Q: What does HSE06 give for Cs2HfF6 [P-3m1]?
A: The theoretical minimum direct band gap is 9.589 eV.

Task: estimate the rev-vdW-DF2 result for Ge<sub>3</sub>Si<sub>11</sub> [R3m, No. 160].
Answer: volume per atom 21 A^3/atom

Task: estimate the r²SCAN result for ZrTiSi [P-62m, No. 189].
Answer: cell length a 7.026 angstrom, unit-cell edge length c 3.704 angstrom, density 5.259 g/cc and average nearest-neighbor distance 2.669 angstrom

Task: estimate the WC result for ordered ZnS<sub>0.8</sub>Te<sub>0.2</sub> [R3m, No. 160].
Answer: volume per atom 21 A^3/atom

Task: estimate the r²SCAN result for In2AlN3 [I-4m2].
Answer: volume per atom 14 A^3/atom

Q: What does PBEsol give for In<sub>6</sub>NP<sub>4</sub>As [P3m1, No. 156]?
A: The modulus of rigidity (Hill average) is 29.04 GPa, the VRH Young's modulus is 76.34 GPa, the stiffness matrix element C11 is 109.7 GPa, the stiffness matrix element C12 is 49.00 GPa, the stiffness matrix element C13 is 42.24 GPa and the stiffness matrix element C33 is 131.7 GPa.

Q: What does r²SCAN give for PbZnSeTe [R3m] (on the lattice of HgZnSeTe) (remark: without LO-TO splitting)?
A: The top zone-centre optical mode is 250 1/cm.

Task: estimate the PBEsol result for HgSe (mercury selenide) [R3m, No. 160].
Answer: volume per atom 29 A^3/atom
Measurements on HgSe (F-43m) find a volume of 27.98 Å³/atom (diffraction).

Q: What does PBEsol give for Hf<sub>2</sub>Mo<sub>3</sub>Pt [R-3m, No. 166]?
A: The formation enthalpy is -0.4 eV atom⁻¹.

Q: What does r²SCAN give for Sr2ScSbO6 [C2/m]?
A: The ε<sub>s</sub> is 20.
Measurements on Sr2ScSbO6 (tetragonal) find a static permittivity of 12.5 (at 1 MHz).

Q: What does PBEsol give for ScAuO<sub>2</sub> [P6<sub>3</sub>/mmc, No. 194]?
A: The cell length a is 3.213 angstrom, the unit-cell edge length c is 12.13 angstrom, the density is 8.391 g/cc, the average nearest-neighbor distance is 2.053 angstrom, the shortest Au–neighbor distance in the first coordination shell is 2.036 angstrom and the maximum distance from Au to its first-shell neighbors is 2.036 angstrom.

Task: estimate the LDA result for TeSe2 [C2/m] (-4.5% biaxial strain in the (100) plane).
Answer: ΔE vs. the undeformed cell 30.26 meV atom⁻¹ and ⟨σ<sub>∥</sub>⟩ (tension positive) -3.494 GPa

Q: What does SevenNet-0 (machine-learned potential) give for CaO<sub>2</sub> (calcium peroxide) [C2/c, No. 15]?
A: The largest normal-mode wavenumber at the simulation cell's Brillouin-zone center is 841.4 1/cm.

Q: What does PET-OMAD-S (machine-learned potential) give for ordered In<sub>0.4</sub>Ga<sub>0.6</sub>P [R3m, No. 160]?
A: The modulus of rigidity (Hill average) is 36.47 GPa, the VRH Young's modulus is 93.48 GPa, the stiffness matrix element C11 is 125.3 GPa, the stiffness matrix element C12 is 46.14 GPa, the stiffness matrix element C13 is 39.03 GPa and the stiffness matrix element C33 is 143.0 GPa.

Q: What does PBEsol give for CaBrF (calcium fluorobromide) [F-43m, No. 216] (remark: doubtful: the cell and its end members may not have kept one structure)?
A: The mixing energy relative to CaF<sub>2</sub> and CaBr<sub>2</sub> in the Fm-3m structure is 321.5 meV atom⁻¹.

Task: estimate the HSE06 result for AuZrAsO<sub>5</sub> [C2/c, No. 15] (remark: without LO-TO splitting).
Answer: top zone-centre optical mode 937 1/cm

Q: What does rSCAN give for YRu<sub>2</sub>P<sub>2</sub> [I4/mmm, No. 139]?
A: The theoretical band gap is 0.0 eV.

Task: estimate the HSE06 result for ordered Mg<sub>0.25</sub>Cd<sub>0.25</sub>Hg<sub>0.25</sub>Zn<sub>0.25</sub>Se [Pm, No. 6].
Answer: frequency of the lowest Γ-point optical mode (negative values denote imaginary frequencies) 31.15 1/cm

Task: estimate the HSE12 result for Mo<sub>3</sub>Ru<sub>4</sub>Al [Cmmm, No. 65].
Answer: theoretical band gap 0.0 eV

Task: estimate the PBEsol result for SrScSb [P4/nmm, No. 129].
Answer: formation enthalpy -0.8 eV atom⁻¹

Q: What does PBEsol+DMFT give for Nb<sub>6</sub>VAl [Pm-3, No. 200]?
A: The maximum PM-phase persistent d-shell moment is 0.505 μ_B, the maximum short-time (τ = 0) d-shell moment is 1.971 μ_B and the effective mass enhancement is 1.214.

Task: estimate the r²SCAN result for Ba<sub>3</sub>SrNb<sub>2</sub>O<sub>9</sub> [P-3m1, No. 164].
Answer: largest normal-mode wavenumber at the simulation cell's Brillouin-zone center 830.3 1/cm

Task: estimate the DSH result for Na<sub>3</sub>InP<sub>2</sub> [Ibam, No. 72].
Answer: theoretical minimum direct band gap 1.793 eV
When Na3InP2 (P21/c) is measured, the band gap is 1.37 eV (powder, UV-Vis reflectance).

Q: What does PET-OMat-S (machine-learned potential) give for Ca<sub>4</sub>N<sub>2</sub>Se [Cmcm, No. 63] (remark: without LO-TO splitting)?
A: The top zone-centre optical mode is 496 1/cm.

Task: estimate the optB88-vdW result for Li3LuAs2 [P-3m1].
Answer: volume per atom 17 A^3/atom

Q: What does MACE-MPA-0 (machine-learned potential) give for Hg2Pd3 [C2/m] (on the lattice of Hg2Ag3)?
A: The frequency of the lowest Γ-point optical mode (negative values denote imaginary frequencies) is 34.91 1/cm.

Task: estimate the PBEsol0 result for NaSnAs [R3m, No. 160].
Answer: theoretical band gap 1.4 eV
In experiments on NaSnAs (P63mc), the band gap is 0.65 eV (powder, diffuse reflectance).

Q: What does PET-MAD-S 1.6 (machine-learned potential) give for Ga3AlBAs5 [R3m] (on the lattice of Ga3AlBP5)?
A: The frequency of the lowest Γ-point optical mode (negative values denote imaginary frequencies) is 46.02 1/cm.

Q: What does PET-OMat-S+D3(BJ) (machine-learned potential) give for Ca<sub>3</sub>Se<sub>2</sub>Te [P-3m1, No. 164]?
A: The stiffness matrix element C44 is 40.62 GPa, the polycrystalline Poisson's ratio ν (Hill average) is 0.230, the isotropic aggregate V<sub>P</sub> is 4.690 km/s, the shear sound speed (polycrystalline) is 2.778 km/s and the θ<sub>D</sub> from elastic constants is 304.6 K.

Task: estimate the PBEsol result for ordered Cs<sub>0.5</sub>Rb<sub>0.5</sub>K<sub>0.25</sub>Na<sub>0.75</sub>S [Fmm2, No. 42].
Answer: average ε<sub>∞</sub> 3.796 and n<sub>avg</sub> (long-wavelength limit, mean over directions) 1.948

Task: estimate the LDA result for In<sub>2</sub>AlAs<sub>2</sub>Bi [Imm2, No. 44].
Answer: volume per atom 29 A^3/atom

Q: What does PET-OMat-S (machine-learned potential) give for CsK<sub>3</sub>AuCl<sub>3</sub> [Pm-3m, No. 221] ((111) plane strained biaxially by +3%)?
A: The volume per atom is 39 A^3/atom.